Calculated properties

| crystal | space group | method | V/N [A^3/atom] | measured |
|---|---|---|---|---|
| BiSbSe3 | R3m, #160 | LDA | 26.2 | - |
| SnSiGe2 | Pmm2 | PBE | 25.9 | - |
| HfSiO4 | P2 | r2SCAN | 15.3 | HfSiO4 (I41/amd): volume = 10.73 Å³/atom (diffraction) |
| cesium tin(IV) chloride | Fm-3m, #225 | LDA | 27.6 | volume = 30.78 Å³/atom (diffraction) |
| Ca2SeS | P4/mmm, #123 | PBE | 25.0 | - |
| rock-salt tantalum monocarbide | Fm-3m, #225 | PET-OMat-S (machine-learned potential) | 11.2 | volume = 11.04 Å³/atom (diffraction) |
| Ce2RuFeSi2 | P-4m2, #115 | SevenNet-l3i5 (machine-learned potential) | 19.0 | - |
| hessite (silver(I) telluride) | - | r2SCAN | 23.0 | volume = 22.56 Å³/atom (297 K, diffraction) |